Simulation summary

Crystal, Space group, Case, Functional, Remark, Result, measured
zirconium titanium tin selenide Zr2TiSn2Se10, "P3m1, no. 156", -2.4% uniaxial strain along [1-100], r2SCAN+D3(BJ), -, E(ε) − E(0) 5.219 meV atom⁻¹; uniaxial stress (tension positive) -2.718 GPa, -
Na2HgSnS2Te2, "Fmm2, no. 42", -, r2SCAN, -, average volume per atom 32.4 Å³/atom, -
NiAl2S4, C2/m, -, WC, not the ground state; doubtful, density of states within about 0.2 eV of the Fermi energy 0.446 states/eV per atom, -
Ca2AgPt3, R-3m, -, r2SCAN, -, density of states within about 0.2 eV of the Fermi energy 0.517 states/eV per atom, -
GaAl3SbAs3, "P3m1, no. 156", -, r2SCAN, -, average volume per atom 24.4 Å³/atom, -
C10H6S2, P-1, -, rVV10, without LO-TO splitting, maximum zone-center phonon frequency (no LO-TO splitting) 3164 cm^-1, -
intermetallic Fe3CoNi8, "Cmmm, no. 65", -, MEAM (force field), -, G_Hill 92.72 GPa; isotropic Young's modulus in the Voigt–Reuss–Hill (VRH) scheme 239.2 GPa; Poisson's ratio νH in the Hill approximation 0.290; polycrystalline longitudinal sound velocity 6.046 km/s; polycrystalline transverse sound velocity 3.289 km/s; elastic Debye temperature θD 487.7 K, -
barium strontium tin oxide BaSrSnO4, "Cmcm, no. 63", -, evGW0@PBEsol, -, theoretical Eg^dir 4.777 eV, -
rock salt yttrium monoselenide, -, -, BLYP, -, bulk elastic modulus 70 GPa, "bulk modulus = 82 GPa (powder, high-pressure energy-dispersive XRD)"
ZrCo4Al5, P4/mmm, -, HSE06, -, density of states within about 0.2 eV of the Fermi energy 0.170 states/eV per atom, -
Zr4N, Pm-3m, -, PET-OMat-S (machine-learned potential), -, G_Hill 57.16 GPa; isotropic Young's modulus in the Voigt–Reuss–Hill (VRH) scheme 149.4 GPa; single-crystal elastic constant C11 189.8 GPa; single-crystal elastic constant C12 98.21 GPa; single-crystal elastic constant C44 66.26 GPa; Poisson's ratio νH in the Hill approximation 0.307, -
RhC6N6H3, "P-31m, no. 162", +2.4% biaxial strain in the (0001) plane, rVV10, doubtful: it relaxed to a cell whose proportions differ from the given one's by over 8%, hole effective mass (harmonic mean over directions) 3.028 m_0; E(ε) − E(0) 0.681 meV atom⁻¹; average in-plane stress (tensile positive) 0.319 GPa, -
intermetallic Li3MgRu4Zn4, "Cm, no. 8", -, LDA, doubtful: it includes the strain energy of another functional's geometry, E_form 0.06 eV atom⁻¹, -
copper manganese gallium sulfide CuMnGaS3, "P1, no. 1", spins parallel, HSE06, -, net spin moment 0.83 μB per atom, -
HfSTe, R-3m, at 4 GPa, rev-vdW-DF2, -, average volume per atom 23.8 Å³/atom, -
C7H4F2Se, P21/m, at 0.5 GPa, HSE06+D3, -, theoretical Eg^dir 2.116 eV, -
Hf2ZrSiS8, "P-42m, no. 111", -, r2SCAN, -, strong-absorption edge at α = 10 × 10⁴ cm⁻¹ 2.343 eV; reflectance at 589 nm 31.58 %; index of refraction at 589 nm 3.529; extinction coefficient at 589 nm 0.346; index of refraction at 193 nm 1.977; extinction coefficient at 193 nm 2.070, -
copper hafnium zirconium selenide Cu4HfZrSe6, "Pm, no. 6", -, PET-OMAD-S+D3(BJ) (machine-learned potential), -, average volume per atom 19.3 Å³/atom, -
C22H14N2O2S, "C2/c, no. 15", "+1.6% biaxial strain in the (100) plane, other dimensions held", rVV10, doubtful, electron effective mass 4.24 m_0, -
intermetallic WRu5Al4, "P4/mmm, no. 123", -, PET-OMat-S (machine-learned potential), -, bulk elastic modulus 207 GPa, -
intermetallic Sc2CoSn, "P4/mmm, no. 123", -, HSE06, doubtful, highest spin moment of any atom 1.701 μ_B, -
InAl3AsSb3, Amm2, -, MACE-MPA-0 (machine-learned potential), -, G_Hill 23.97 GPa; isotropic Young's modulus in the Voigt–Reuss–Hill (VRH) scheme 62.12 GPa; Poisson's ratio νH in the Hill approximation 0.296; Vickers hardness HV from an empirical formula 3.619 GPa; polycrystalline longitudinal sound velocity 4.305 km/s; polycrystalline transverse sound velocity 2.318 km/s, -
Mg3La2LuN3O3, "C2/m, no. 12", -, r2SCAN+D3(BJ), -, electron effective mass 0.35 m_0, -
intermetallic La4AgAuPb4, "Cm, no. 8", -, PET-OMAD-S (machine-learned potential), -, E_form -0.60 eV atom⁻¹, -